Calculated properties

Co2Si-type distrontium germanide / HSE / calculated least direct gap: 0.79 eV / calculated band gap with spin-orbit coupling: 0.78 eV
LiAuS (lithium gold sulfide) in Fddd, orthorhombic / HSE / calculated least direct gap: 2.22 eV / calculated band gap with spin-orbit coupling: 1.90 eV
Na2BaGeO4 in P213 / HSE / calculated least direct gap: 4.74 eV / calculated band gap with spin-orbit coupling: 4.72 eV / density: 4.14 g/cm³ / energy above competing phases: 93 meV/atom
LiB6C in Amm2 / HSE / calculated least direct gap: 2.34 eV
MgNbO₄ (magnesium niobium oxide) in P1̄, triclinic / HSE / calculated least direct gap: 4.64 eV
Li2PdBr4 in Cmce / HSE / calculated least direct gap: 2.28 eV
Al₅As₃S₃ in Pmm2, orthorhombic / HSE / calculated least direct gap: 2.25 eV / calculated band gap with spin-orbit coupling: 2.24 eV
Cu₂CdSiTeS₃ in Cm, monoclinic / HSE / calculated least direct gap: 1.80 eV / calculated band gap with spin-orbit coupling: 1.70 eV
SnGe₃Te₄ in R3m, rhombohedral / HSE / calculated least direct gap: 0.22 eV / calculated band gap with spin-orbit coupling: 0.18 eV
strontium zincate (SrZnO₂) in Pnma, orthorhombic / HSE / calculated least direct gap: 3.89 eV / calculated band gap with spin-orbit coupling: 3.89 eV [experiment: SrZnO2 (Pnma): band gap = 3.95 eV (nanostructure, optical absorption edge)]
hexagonal rubidium magnesium trifluoride / HSE / calculated least direct gap: 9.33 eV
MnAuO₂ (manganese gold oxide) in C2/m, monoclinic / r2SCANh / calculated least direct gap: 1.88 eV / density: 9.41 g/cm³
Li₂CdSiTe₄ in I4̄, tetragonal / HSE / calculated least direct gap: 2.57 eV / calculated band gap with spin-orbit coupling: 2.18 eV
TaSbO₄ in Pnna, orthorhombic / HSE / calculated least direct gap: 4.16 eV / calculated band gap with spin-orbit coupling: 4.14 eV / density: 7.41 g/cm³ / energy above competing phases: -25 meV/atom [experiment: TaSbO4 (stibiotantalite, Pna21): density = 7.53 g/cm³; TaSbO4 (Pna21): band gap = 3.7 eV (powder, diffuse reflectance)]
Cd₄BeSe₅ (cadmium beryllium selenide) in I4̄, tetragonal / HSE / calculated least direct gap: 1.97 eV
Ru2Ge3 in Pbcn / HSE / calculated least direct gap: 0.87 eV [experiment: band gap = 0.52 eV (low-temperature, thermal gap)]